1. magnesium dioxide (R-3m), +3.6% [1-100]/[0001] shear strain: HSE06@PBE calculated band gap Eg 4.55 eV [experiment: MgO2 (Pa-3): optical gap 4.41 eV (nanostructure, UV-Vis absorption)]
2. stannite copper manganese tin sulfide, ε_biax = +1.5% in the (001) plane, all other strains zero: PBEsol average nearest-neighbor distance ⟨dNN⟩ 2.328 Å, minimum distance from Sn to its nearest neighbors 2.474 Å, d_max from Sn to its first coordination shell 2.474 Å
3. BaY2Ni2O7 (I4/mmm): PBE+U E_form -2.58 eV/atom
4. TaNbN2 (Pmm2), pressure: 6 GPa: AM05 average DOS within approximately ±0.2 eV of the Fermi level 0.069 states/eV per atom
5. 4H-germanium carbide, ε_biax = +2% in the (0001) plane, all other strains zero: GFN1-xTB (tight binding) (remark: without LO-TO splitting) highest Γ-point phonon frequency 662 cm-1
6. AuNiPdSn (P3m1), +1.2% equibiaxial strain in (11-20): PBEsol lattice strain Δd/d0 of the (11-20) planes -2.090 %
7. Nb2FeNiS2 (Pm): r2SCAN (remark: doubtful) average DOS within approximately ±0.2 eV of the Fermi level 0.138 states/eV per atom
8. HfTi3Si4 (Pmmm), +4.5% equibiaxial strain in (010): PBE energy relative to the unstrained structure 27.49 meV/atom, direction-averaged in-plane stress σip (positive for tension) 5.108 GPa
9. GaB2N2P (Amm2): rVV10 effective mass of electrons 0.41 m0
10. NiTiO3 (R3c): PBEsol net magnetization 0.00 μB/atom [experiment: NiTiO3 (R-3): saturation moment per atom 0.446 μB (in a saturating field, 1.5 K, pulsed-field magnetisation)]
11. Sr2CoMoO6 (Fm-3m): LDA+U net magnetization 0.30 μB/atom
12. TaIrAl2 (I-4m2), +1.2% uniaxial strain along [110]: MACE-MPA-0 (machine-learned potential) energy relative to the unstrained structure 1.362 meV/atom, stress along the uniaxial loading direction (positive for tension) 2.323 GPa
13. cubic perovskite RbVF3: r2SCAN maximum local spin moment 2.691 μB
14. tin antimonide (P-6m2), with the lattice vectors of PbSb: PBEsol average DOS within approximately ±0.2 eV of the Fermi level 0.579 states/eV per atom
15. Li2SrMgAsPO8 (P3): PBEsol crystal density 3.828 g cm⁻³, average nearest-neighbor distance ⟨dNN⟩ 1.776 Å, cell parameter a 5.073 Å, c-axis lattice parameter 7.001 Å, mean Sr-site bond distance (CN = 12) 2.831 Å
16. In2Al3N5 (R3m): PBEsol effective mass of electrons 0.17 m0
17. TaSnS2Se2, two-dimensional (2D) nanosheet, biaxial in-plane strain ε = -1.6%: PBE E_vac − EF 5.30 eV
18. Ge3Si (P-3m1), +2% biaxial strain in the (11-20) plane, other dimensions held: LDA energy relative to the unstrained structure 10.08 meV/atom, direction-averaged in-plane stress σip (positive for tension) 3.651 GPa
19. Mn2SSe (C2/m), -0.8% uniaxial strain along [001]: PBEsol maximum local spin moment 4.038 μB, energy relative to the unstrained structure 0.378 meV/atom, stress along the uniaxial loading direction (positive for tension) -0.809 GPa
20. Ti4CN3 (P-3m1): PBEsol V/N 9.6 Å3/atom
21. NbRu (P4/mmm): r2SCAN average DOS within approximately ±0.2 eV of the Fermi level 1.113 states/eV per atom, Fermi velocity averaged over the Fermi surface 4.803 10⁵ m/s
22. SnSi3 (R3m), uniaxially strained by +1.5% along [11-20]: r2SCAN energy relative to the unstrained structure 2.138 meV/atom, stress along the uniaxial loading direction (positive for tension) 1.926 GPa
23. IrSi (Pm-3m), at 1.5 GPa: r2SCAN average DOS within approximately ±0.2 eV of the Fermi level 1.094 states/eV per atom, Fermi velocity averaged over the Fermi surface 3.579 10⁵ m/s
24. InGaSSe (Pm), uniaxially strained by -0.75% along [100]: PBE+D3(BJ) calculated lowest direct bandgap 0.751 eV